Calculated properties

Crystal  Space group  Case  Functional  Remark  Result  measured
MgAu2Ga  #194  (11-20) in-plane biaxial strain of +1%  PBEsol  -  V/N 18.2 Å3/atom  unstrained MgAu2Ga (P63/mmc): volume 17.91 Å³/atom (297 K, diffraction)
Sn2NbPbO6  #99  with the lattice vectors of Sn2TiPbO6  HSE06  -  electronic density of states near the Fermi level (within about 0.2 eV) 0.108 states/eV per atom  -
Cd2Mg2SeTe3  #156  -  PBEsol  -  V/N 31.8 Å3/atom  -
Ba2Ir2Al7In  P2/m  -  r2SCAN  doubtful  electronic density of states near the Fermi level (within about 0.4 eV) 0.301 states/eV per atom  -